First-principles data

## LaIrAu [P6̄m2]
PET-OMat-S (machine-learned potential) results
lowest zone-center optical phonon frequency (negative if imaginary): 70.01 cm^-1

## Mg₂SiSe₄ [Fd3̄m], at 1.5 GPa
PET-OMAD-S (machine-learned potential) results
lowest zone-center optical phonon frequency (negative if imaginary): 67.89 cm^-1

## Rb₃K₃TeS₂Se₃ [R3]
PET-OMat-S (machine-learned potential) results
lowest zone-center optical phonon frequency (negative if imaginary): 35.00 cm^-1

## Mg₂Pb₃ [R3̄m]
PET-OMAD-S (machine-learned potential) results
lowest zone-center optical phonon frequency (negative if imaginary): 13.19 cm^-1

## Ga₅As₄Sb [Cm]
r2SCAN results
lowest zone-center optical phonon frequency (negative if imaginary): 59.36 cm^-1

## CsMg₄PAs₂ [P4/mmm], +2% biaxial strain in the (100) plane, other dimensions held
MACE-MPA-0 (machine-learned potential) results
lowest zone-center optical phonon frequency (negative if imaginary): 17.36 cm^-1

## PbCd4Se5 [Imm2], +1.8% shear strain between [100] and [010]
PBEsol results
lowest zone-center optical phonon frequency (negative if imaginary): 16.88 cm^-1

## V₁₀InGa [C2/m]
PBEsol results
lowest zone-center optical phonon frequency (negative if imaginary): 77.16 cm^-1

## RaP₂O₆ [P3̄1m]
PET-MAD-S 1.6 (machine-learned potential) results
lowest zone-center optical phonon frequency (negative if imaginary): 76.42 cm^-1

## MoSi2-type Ti2Pd [I4/mmm], -3% biaxial strain in the (100) plane
PBEsol results
lowest zone-center optical phonon frequency (negative if imaginary): 162.0 cm^-1

## Sc₄PdNi₂Cu [R3̄m]
r2SCAN results
lowest zone-center optical phonon frequency (negative if imaginary): 74.40 cm^-1

## La₄Rh₄PbSi₃ [I4mm]
PET-MAD-S 1.6 (machine-learned potential) results
lowest zone-center optical phonon frequency (negative if imaginary): 57.81 cm^-1

## Cu₂ZnIn₂Se₅ [Cm], on the lattice of Cu2CdIn2Se5
MACE-MPA-0+D3(BJ) (machine-learned potential) results
lowest zone-center optical phonon frequency (negative if imaginary): 37.49 cm^-1

## NaTi₂BiO₆ [R3]
r2SCAN+D3(BJ)-ATM results
lowest zone-center optical phonon frequency (negative if imaginary): 96.64 cm^-1
average high-frequency dielectric constant: 5.973
polarization-averaged long-wavelength refractive index: 2.444
birefringence Δn (n_e − n_o): -0.204
experimental value: NaTi2BiO6 (alloy, R3c): refractive index = 2.321 (film, transmission fringes)

## L12 Ni3Ge [Pm-3m], -3% biaxial strain in the (111) plane
r2SCAN results
lowest zone-center optical phonon frequency (negative if imaginary): 162.9 cm^-1

## SrCaAg4S4 [C2/m], on the lattice of BaCaAg4S4
PET-OMAD-S+D3(BJ) (machine-learned potential) results
lowest zone-center optical phonon frequency (negative if imaginary): 42.93 cm^-1